First-principles data

formula & space group & case & method & remark & result & experiment \\
\hline
PbGeSe2Te & - & sheet, two layers, turned 180°, Se over Se & rVV10 & doubtful & work function 5.98 eV & - \\
Mn$_2$CuCoSn$_2$ & P$\bar{6}$m2 & - & DFT (PBE) & - & volume 15.5 Å³/atom & - \\
Tl$_2$TeCl$_6$ & Fm$\bar{3}$m & - & PW91 & - & mean electron effective mass 0.45 m_e & - \\
Si & - & - & DFT-LDA & - & volume 19.9 Å³/atom & volume 20.02 Å³/atom (300 K, diffraction) \\
CsKAl$_2$F$_8$ & P$\bar{4}$m2 & superlattice period 2 + 2 & DFT (PBEsol) & - & volume 17.5 Å³/atom & - \\
GaS & - & sheet, two layers, parallel, S over Ga & r2SCAN+D3(BJ) & - & ionization energy 6.16 eV & - \\
Cu$_3$Ga & P6$_3$/mmc & - & DFT (PBE) & - & density 8.443 g/cm³; mean distance to the nearest neighbour 2.613 Å; lattice constant a 5.265 Å; lattice constant c 4.265 Å; mean distance from Ga to its 12 nearest neighbours 2.630 Å & - \\
Ga$_2$SbAs & P$\bar{4}$m2 & superlattice period 2 + 2 & DFT (PBEsol) & - & volume 25.6 Å³/atom & - \\